First-principles data

1. GaO4Sb [#65]: r2SCAN+rVV10 V/N 10.7 Å^3/atom
2. CsNbO3 [C2/m]: r2SCAN V/N 18.5 Å^3/atom [experiment: CsNbO3 (P21/c): volume 18.67 Å³/atom (diffraction)]
3. Br2Hg [#166]: r2SCAN+D4 V/N 32.4 Å^3/atom [experiment: Br2Hg (Cmc21): volume 32.73 Å³/atom (diffraction)]
4. KPd2Sb2 [#139]: r2SCAN V/N 24.1 Å^3/atom
5. HgMg3Sr [#129]: r2SCAN V/N 26.6 Å^3/atom
6. O6ReV [#99]: r2SCAN V/N 13.6 Å^3/atom
7. NaCdP [Pnma]: HSE06 V/N 21.0 Å^3/atom
8. BaMg5 [#191]: r2SCAN V/N 29.2 Å^3/atom
9. BiHf2P [#194]: r2SCAN V/N 21.3 Å^3/atom
10. Be2O3Rb2 [#14]: r2SCAN+rVV10 V/N 17.4 Å^3/atom
11. BC3Lu3O12 [#155]: r2SCAN V/N 13.1 Å^3/atom
12. Br3CaTl [#63]: r2SCAN V/N 32.8 Å^3/atom